According to the RPA on formation and cohesion (on r2SCAN's orbitals), AsSY₂ [R3̄m] has a cohesive energy E_coh from ACFDT-RPA of 5.55 eV atom⁻¹.
At the the RPA on formation and cohesion (on r2SCAN's orbitals) level, pseudobrookite-type O₅Sc₂Ti shows a cohesive energy E_coh from ACFDT-RPA of 6.70 eV atom⁻¹.
At the the RPA on formation and cohesion (on r2SCAN's orbitals) level, Na₆OTe₂ [P3̄m1] shows a cohesive energy E_coh from ACFDT-RPA of 2.67 eV atom⁻¹ and an ACFDT-RPA formation energy of -1.23 eV atom⁻¹.
At the the RPA on formation and cohesion (on r2SCAN's orbitals) level, P4O7Se [P-1] shows a cohesive energy E_coh from ACFDT-RPA of 4.39 eV atom⁻¹ and an ACFDT-RPA formation energy of -1.65 eV atom⁻¹.
According to the RPA on formation and cohesion (on r2SCAN's orbitals), BaMgO₆SrTe [F4̄3m] has a cohesive energy E_coh from ACFDT-RPA of 4.75 eV atom⁻¹ and an ACFDT-RPA formation energy of -2.59 eV atom⁻¹.
At the the RPA on formation and cohesion (on r2SCAN's orbitals) level, Co₂FeSi [Fm3̄m] shows a cohesive energy E_coh from ACFDT-RPA of 4.57 eV atom⁻¹.
According to the RPA on formation and cohesion (on r2SCAN's orbitals), As₅BrCa₈ [I4̄] has a cohesive energy E_coh from ACFDT-RPA of 3.39 eV atom⁻¹.
At the the RPA on formation and cohesion (on r2SCAN's orbitals) level, Li2IrF6 [P-31m] shows a cohesive energy E_coh from ACFDT-RPA of 3.85 eV atom⁻¹ and an ACFDT-RPA formation energy of -2.24 eV atom⁻¹.
When O3Y2 (Ia-3) is measured, the cohesive energy is 7.21 eV per atom (with the zero-point motion left in, extrapolated to 0 K, from enthalpies of formation and atomisation). When O3Y2 (cubic, Ia-3) is measured, the formation enthalpy is -1905 kJ/mol (298 K). At the the RPA on formation and cohesion (on r2SCAN's orbitals) level, O₃Y₂ [R3̄c] shows a cohesive energy E_coh from ACFDT-RPA of 7.05 eV atom⁻¹ and an ACFDT-RPA formation energy of -3.87 eV atom⁻¹.
According to the RPA on formation and cohesion (on r2SCAN's orbitals), As₂STe₂ [R3̄m] has a cohesive energy E_coh from ACFDT-RPA of 2.59 eV atom⁻¹ and an ACFDT-RPA formation energy of -0.03 eV atom⁻¹.
According to the RPA on formation and cohesion (on r2SCAN's orbitals), I₄NaSb [C2/m] has a cohesive energy E_coh from ACFDT-RPA of 2.12 eV atom⁻¹ and an ACFDT-RPA formation energy of -0.71 eV atom⁻¹.
According to the RPA on formation and cohesion (on r2SCAN's orbitals), B₂O₆ScY [R3̄] has a cohesive energy E_coh from ACFDT-RPA of 6.77 eV atom⁻¹ and an ACFDT-RPA formation energy of -3.35 eV atom⁻¹.
At the the RPA on formation and cohesion (on r2SCAN's orbitals) level, MoZn3 [Pm-3m] shows a cohesive energy E_coh from ACFDT-RPA of 2.48 eV atom⁻¹ and an ACFDT-RPA formation energy of -0.06 eV atom⁻¹.
According to the RPA on formation and cohesion (on r2SCAN's orbitals), zircon-type ScAsO4 [I41/amd] has a cohesive energy E_coh from ACFDT-RPA of 5.32 eV atom⁻¹.
At the the RPA on formation and cohesion (on r2SCAN's orbitals) level, Mg2InSbO6 [R3] shows a cohesive energy E_coh from ACFDT-RPA of 4.56 eV atom⁻¹.
At the the RPA on formation and cohesion (on r2SCAN's orbitals) level, Ir₄Si₅ [P2₁/m] shows a cohesive energy E_coh from ACFDT-RPA of 6.33 eV atom⁻¹ and an ACFDT-RPA formation energy of -0.628 eV atom⁻¹.
At the the RPA on formation and cohesion (on r2SCAN's orbitals) level, MgIn [P4/mmm] shows a cohesive energy E_coh from ACFDT-RPA of 2.02 eV atom⁻¹.
According to the RPA on formation and cohesion (on r2SCAN's orbitals), Au₂Pd [P3̄m1] has a cohesive energy E_coh from ACFDT-RPA of 3.42 eV atom⁻¹ and an ACFDT-RPA formation energy of -0.041 eV atom⁻¹.
At the the RPA on formation and cohesion (on r2SCAN's orbitals) level, AsBeNaO₄ [I4̄] shows a cohesive energy E_coh from ACFDT-RPA of 4.60 eV atom⁻¹ and an ACFDT-RPA formation energy of -2.19 eV atom⁻¹.
At the the RPA on formation and cohesion (on r2SCAN's orbitals) level, Ba2HOI [Cmme] shows a cohesive energy E_coh from ACFDT-RPA of 3.94 eV atom⁻¹ and an ACFDT-RPA formation energy of -2.03 eV atom⁻¹.
When CaHg (Pm-3m) is measured, the formation enthalpy is -114 kJ/mol (298 K, Knudsen effusion mass spectrometry). According to the RPA on formation and cohesion (on r2SCAN's orbitals), B2 CaHg has a cohesive energy E_coh from ACFDT-RPA of 1.52 eV atom⁻¹ and an ACFDT-RPA formation energy of -0.54 eV atom⁻¹.
According to the RPA on formation and cohesion (on r2SCAN's orbitals), BaMgNa₂O₈P₂ [P3̄] has a cohesive energy E_coh from ACFDT-RPA of 5.09 eV atom⁻¹ and an ACFDT-RPA formation energy of -2.84 eV atom⁻¹.
According to the RPA on formation and cohesion (on r2SCAN's orbitals), Ti2SnC MAX phase [P63/mmc] has a cohesive energy E_coh from ACFDT-RPA of 5.69 eV atom⁻¹.
According to the RPA on formation and cohesion (on r2SCAN's orbitals), GeHgLi₂Se₄ [I4̄2m] has a cohesive energy E_coh from ACFDT-RPA of 2.84 eV atom⁻¹ and an ACFDT-RPA formation energy of -0.76 eV atom⁻¹.
According to the RPA on formation and cohesion (on r2SCAN's orbitals), ordered MgSe₀.₅S₀.₅ [P4̄m2] has a cohesive energy E_coh from ACFDT-RPA of 3.57 eV atom⁻¹ and an ACFDT-RPA formation energy of -1.61 eV atom⁻¹.
At the the RPA on formation and cohesion (on r2SCAN's orbitals) level, AlF₄H₄N [P4₂/mbc] shows a cohesive energy E_coh from ACFDT-RPA of 4.10 eV atom⁻¹ and an ACFDT-RPA formation energy of -2.09 eV atom⁻¹.
According to the RPA on formation and cohesion (on r2SCAN's orbitals), H₃IO [R3m] has a cohesive energy E_coh from ACFDT-RPA of 2.75 eV atom⁻¹ and an ACFDT-RPA formation energy of -0.63 eV atom⁻¹.
According to the RPA on formation and cohesion (on r2SCAN's orbitals), AgIn₈Mg₂ [P4/mmm] has a cohesive energy E_coh from ACFDT-RPA of 2.30 eV atom⁻¹.
At the the RPA on formation and cohesion (on r2SCAN's orbitals) level, SnTa₅ [Cmmm] shows a cohesive energy E_coh from ACFDT-RPA of 7.34 eV atom⁻¹.
At the the RPA on formation and cohesion (on r2SCAN's orbitals) level, CuRh₂Zn₃ [Cmmm] shows a cohesive energy E_coh from ACFDT-RPA of 3.38 eV atom⁻¹ and an ACFDT-RPA formation energy of -0.399 eV atom⁻¹.
According to the RPA on formation and cohesion (on r2SCAN's orbitals), CuBS2 [I-42d] has a cohesive energy E_coh from ACFDT-RPA of 4.07 eV atom⁻¹ and an ACFDT-RPA formation energy of -0.491 eV atom⁻¹.
According to the RPA on formation and cohesion (on r2SCAN's orbitals), RhSn [Pnma] has a cohesive energy E_coh from ACFDT-RPA of 5.01 eV atom⁻¹.